Simulation summary

According to mTASK, the point defect W_Li in layered lithium niobite (substitution level 1/8) (remark: doubtful: the moment doesn't fit the electron count, so bands are partly filled on this k-mesh) has a net spin moment of the cell of 1.247 μB and a largest spin moment on one atom of 1.405 μB.
According to BLYP, the (10-10) surface of rhombohedral SrIrRh2Ga4 [No. 166] (4.8 Å thick film) (remark: doubtful: the cells may differ in a second way, such as a distortion that only some of them made, so their differences needn't come from the stated change) has a work function of 3.44 eV.
According to HSEsol, the (100) surface of tetragonal In2GaP2As [No. 119] (4.1 Å thick film) (remark: doubtful: it includes the strain energy of another functional's geometry) has a surface energy of 0.58 J/m2.
According to r2SCAN-L, tetragonal Nb3Al5 [No. 123] has a density of states within about 0.4 eV of the Fermi level of 0.432 states/eV per atom.
According to r2SCAN, Ca3MgLa2Pt4 [C222] has a density of 8.181 g/cm³, a mean distance to the nearest neighbour of 2.876 Å, a lattice constant a of 6.134 Å, a lattice constant b of 12.98 Å, a lattice constant c of 6.132 Å and a mean distance from Mg to its 8 nearest neighbours of 2.932 Å.
At the r2SCAN+D3(BJ)-ATM level, the point defect Va_Au^× in trigonal Au3Ag7Al [No. 143] (33-atom simulation cell) shows a density of states within about 0.4 eV of the Fermi level of 0.275 states/eV per atom.
At the HSE06 level, the (100) surface of tetragonal Pd3Ni [No. 139] (5.7 Å thick film) shows a calculated band gap of 0.00 eV.
At the rev-vdW-DF2 level, the point defect Pb_Ga in tetragonal TiRhPdGa [No. 119] (substitution level 1/8) (remark: doubtful: it includes the strain energy of another functional's geometry) shows a substitution energy of 2.44 eV.
According to PBEsol, monoclinic RbKGe2H6 [No. 6] has a bulk modulus of 13 GPa.
At the PBEsol level, the (110) surface of FePt2Au [P4/mmm] (7.8 Å film) shows a density of states within about 0.2 eV of the Fermi level of 0.844 states/eV per atom, a spin polarisation near the Fermi level of -34.39 % and a largest spin moment on one atom of 3.120 μB.
At the HSE06 level, triclinic Ag4Te11SI4 [No. 1] (two widely spaced dopants) shows a calculated widest gap near the Fermi level of 1.836 eV, a calculated gap between filled and empty levels of 1.836 eV and an interaction energy of the pair (negative for attraction) of -0.036 eV.
According to N12, rhombohedral Sr2CuO2Cl [No. 166] has a calculated widest gap near the Fermi level of 2.602 eV and a calculated gap between filled and empty levels of 2.602 eV.
At the TM level, trigonal LaHfSbO6 [No. 149] (remark: doubtful) shows a hole mass (harmonic mean over directions) of 3.353 m_e.
At the r2SCAN level, the (110) surface of cubic Cs2NaTiBr6 [No. 225] (11.5 Å thick film) shows a largest spin moment on one atom of 0.932 μB.
At the HSE06 level, perovskite calcium stannate shows a calculated widest gap near the Fermi level of 4.229 eV and a calculated gap between filled and empty levels of 4.229 eV. Measurements on CaSnO3 (Pnma) find a band gap of 4.6 eV (powder, diffuse reflectance).
According to HSE06, the (100) surface of orthorhombic Au2InSn [No. 59] (6.4 Å thick film) has a work function of 4.23 eV.